Computed values

When cubic pyrochlore Cd2Re2O7 is calculated with r2SCAN+D3, the formation energy from the elements is -1.56 eV atom⁻¹.

When 2H-MoSe2 is calculated with r2SCAN0, the ion-clamped dielectric constant is 11.3. When it is measured, the electronic permittivity is 17.1 (2H, in the basal plane, infrared reflectivity).

When MgTa2O6 [P42/mnm] is calculated with RPBE, the cell length a is 4.815 Å and the lattice constant c is 9.306 Å. Measurements on MgTa2O6 (P42/mnm) find a = 4.719, c = 9.213 Å (polycrystal, X-ray diffraction).

When Nd4InSbS9 [#96] is calculated with BLYP, the cell volume per atom is 26.5 Å³ per atom. In experiments on Nd4InSbS9 (P43212), the volume is 23.53 Å³/atom (293 K, diffraction).

We ran HSE06+D3 on portlandite Ca(OH)2 and found that its cell length a is 3.558 Å and its lattice constant c is 4.749 Å. In the lab, Ca(OH)2 (P-3m1) shows a = 3.58 Å.

We ran r2SCAN+DMFT at 600 K with a fixed double counting, paramagnetic on Tl3VS4 (thallium vanadium sulfide) [#217] (at the r2SCAN+rVV10 geometry) and found that its calculated E_gap is 2.20 eV. Measurements on it find a band gap of 1.8 eV.

When La3S4 (lanthanum sulfide) [#220] is calculated with vdW-DF-cx, the cell volume per atom is 23.0 Å³ per atom. Experiment gives it a volume of 23.76 Å³/atom (diffraction).

When LiCaAlF6 [P-31c] is calculated with BEEF-vdW, the cell volume per atom is 12.3 Å³ per atom. In the lab, it shows a volume of 11.63 Å³/atom (diffraction).